First-principles data

| Crystal | Space group | System | Method | Remark | Calculated electronic band gap [eV] | measured |
|---|---|---|---|---|---|---|
| Na4MgCdCl8 | P2/m | - | HSE06@PBE | - | 5.43 | - |
| chalcopyrite copper gallium diselenide | - | - | PBEsol | doubtful: the gap is so narrow that the bands may be crossed or inverted | 0.10 | band gap 1.68 eV (chalcopyrite, 300 K) |
| iron (Fe) | Fm-3m | (111) surface plane, film thickness 9.8 Å | PW91 | doubtful | 0.00 | bulk Fe (phase not stated): band gap 0 eV (a metal, no gap) |
| Cd2SSe | R3m | - | HSE06@PBE | - | 1.39 | - |
| CuInSSe | P3m1 | - | PBEsol | - | 0.00 | CuInSSe (alloy, I-42d): band gap 1.2 eV |
| Na4SSe (101) surface | P4/mmm | film thickness 15.3 Å | PBE+D3(BJ) | - | 2.26 | - |
| tantalum tungsten silicide TaW3Si8 | Cmmm | - | PBE | - | 0.00 | - |
| Ge2Sc2SeTe4 (010) surface | Cm | film thickness 8.6 Å | r2SCAN | - | 1.13 | - |
| wurtzite GaSb | P63mc | (11-20) surface, 4.3 Å film | PBEsol+D3 | - | 1.33 | GaSb (P63mc): band gap 0.84 eV (nanostructure, monochromated valence EELS onset) |
| aluminum sulfide (Al2S3) | R-3c | (0001) surface plane, film thickness 10.9 Å | PBE0@PBE | - | 2.94 | bulk Al2S3 (P61): band gap 4.1 eV |
| Sn2Pt2S7Se | Cm | sheet, 1 layer | PBE+D3(BJ) | - | 1.59 | - |
| PbS3Si | R3c | - | PBE0@PBE | - | 2.76 | - |